## Cr2Ge (space group I4/mmm, No. 139)
r2SCAN results
calculated bandgap: 0.3 eV

## Ni2Sn3O8 (space group R-3m, No. 166)
r2SCAN+U results
average volume per atom: 13 A^3/atom

## Ti4CoIr (space group Cmmm, No. 65)
PET-OMat, harmonic, on a structure that the potential relaxed and DFT didn't results
minimum optical mode frequency at Γ from a machine-learning force field (MLFF, imaginary modes negative): 133 cm^-1
highest zone-centre mode wavenumber from an ML force field neglecting LO/TO splitting: 341 cm^-1
lowest vibrational wavenumber among modes that double the unit cell (machine-learned force field, negative when imaginary): 86 cm^-1
frequency of the most unstable phonon mode with a machine-learned interatomic potential (negative, or 0 if all modes are stable): 0 cm^-1
highest phonon wavenumber calculated with a machine-learning force field: 341 cm^-1
average phonon frequency from a machine-learning interatomic potential: 199 cm^-1

## Ta2VNi6Ga3 (space group Cmcm, No. 63)
r2SCAN results
calculated bandgap: 0.0 eV

## SmGdCrNiSi4 (space group Pmmn, No. 59), (102)-oriented surface
r2SCAN results
E_vac − EF: 3.3 eV

## NiGe2O5 (space group P21/c, No. 14)
r2SCAN+U results
average volume per atom: 10 A^3/atom

## VCrCo2Si2 (space group P21/m, No. 11)
r2SCAN+Gutzwiller results
m*/m_band (Gutzwiller approximation): 1.16

## Heusler Fe2VGe, double counting: fixed, bands: pbesol, kelvin: 600
PBEsol+DMFT at 600 K with a fixed double counting, paramagnetic results
DMFT spectral gap in the paramagnetic state: 0.0 eV
DMFT mass enhancement: 2.09
Sommerfeld parameter γ per f.u. in dynamical mean-field theory (DMFT): 30.5 mJ/(mol K²)
max. long-lived local moment mz (DMFT, PM phase): 0.69 μB
largest instantaneous local magnetic moment along one axis from DMFT: 1.80 μB

## cubic perovskite BaCrO3
r2SCAN results
ρ_calc: 6.58 g/cc
signed distance to the hull of all other phases (positive above): 117 meV per atom
E_coh: 5.39 eV per atom
Fermi-level density of states: 0.54 per eV per atom

## AlSi4C4N (space group P3m1), compare: mixture
PBEsol results
volume calculated with the PBEsol functional: 10.38 A^3/atom
PBEsol formation enthalpy ΔHf at 0 K: -0.480 eV per atom

## Cu5AlSi (space group C2/m)
r2SCAN results
formation enthalpy: -0.1 eV per atom

## Ge5OSe4 (space group P21/c, No. 14)
r2SCAN+rVV10 results
total magnetic moment per atom: 0.0 μ_B/atom

## Ga2TiO4Se (space group P21/c, No. 14)
r2SCAN+U+rVV10 results
ρ_calc: 5.14 g/cc
signed distance to the hull of all other phases (positive above): 52 meV per atom

## LiCa3Ni2N3 (space group Cccm, No. 66)
r2SCAN results
ρ_calc: 3.54 g/cc
E_coh: 4.26 eV per atom

## LiMn2Pd3 (space group C2/m, No. 12)
r2SCAN results
average volume per atom: 14 A^3/atom

## Ca2MgZnAs2Cl2 (space group P21/m, No. 11)
HSE06 results
calculated direct band gap: 1.97 eV
ρ_calc: 3.08 g/cc
signed distance to the hull of all other phases (positive above): 18 meV per atom

## rhombohedral Al4C3
r2SCAN results
total magnetic moment per atom: 0.0 μ_B/atom

## SiAs2S5 (space group P-421m, No. 113)
r2SCAN+rVV10 results
ρ_calc: 2.61 g/cc
signed distance to the hull of all other phases (positive above): 44 meV per atom
E_coh: 3.64 eV per atom

## Hf2TiO5 (space group P-1, No. 2)
r2SCAN+U results
average volume per atom: 13 A^3/atom

## 1T'-TaTe2 (space group C2/m, No. 12)
r2SCAN+rVV10 results
total magnetic moment per atom: 0.0 μ_B/atom

## AlTi2N3 (space group P-3m1, No. 164)
r2SCAN results
average volume per atom: 9 A^3/atom

## BiMoSbSe5 (space group P1, No. 1)
r2SCAN+rVV10 results
formation enthalpy: -0.5 eV per atom

## La2NiInO6 (space group P21/c, No. 14)
r2SCAN+U results
average volume per atom: 13 A^3/atom

## Sr5C2Te (space group Cm, No. 8)
r2SCAN results
largest site-resolved magnetic moment: 0.20 μB
saturation magnetization: 0.00 T
spin polarization ratio at the Fermi energy (absolute value): 0.00 %
min(E_non-FM) − EFM: -37 meV per magnetic atom

## CuMgV2O6 (space group P-1, No. 2)
r2SCAN+U results
formation enthalpy: -2.3 eV per atom

## InVO4 (space group I41/a), (001) surface
r2SCAN results
valence band maximum below the vacuum level: 8.1 eV

## CuAu-ordered InAlAs2
HSE06 results
calculated direct band gap: 1.53 eV
calculated energy gap including spin-orbit interaction: 1.42 eV

## CrCoP (space group Pnma, No. 62), double counting: fixed, bands: r2scan, kelvin: 600
r2SCAN+DMFT at 600 K with a fixed double counting results
minimum of the magnetic-ion character at the VBM and at the CBM (DMFT, 0 if gapless or if the gap is set by a wide band): 0.00 %

## Ir2Si3 (space group C2/m, No. 12)
r2SCAN results
formation enthalpy: -0.6 eV per atom

## La4NiSb5 (space group Pmm2, No. 25)
r2SCAN+rVV10 results
ρ_calc: 6.62 g/cc
signed distance to the hull of all other phases (positive above): 34 meV per atom
E_coh: 4.82 eV per atom
Fermi-level density of states: 0.29 per eV per atom

## Ba2HfNbTe6 (space group P4/mmm, No. 123)
r2SCAN results
ρ_calc: 6.25 g/cc
signed distance to the hull of all other phases (positive above): 249 meV per atom
E_coh: 4.11 eV per atom
Fermi-level density of states: 0.46 per eV per atom

## RuO2 (space group P42/mnm), no spin
r2SCAN results
average volume per atom: 10 A^3/atom
experimental value: RuO2 (P42/mnm): volume 10.46 Å³/atom (diffraction)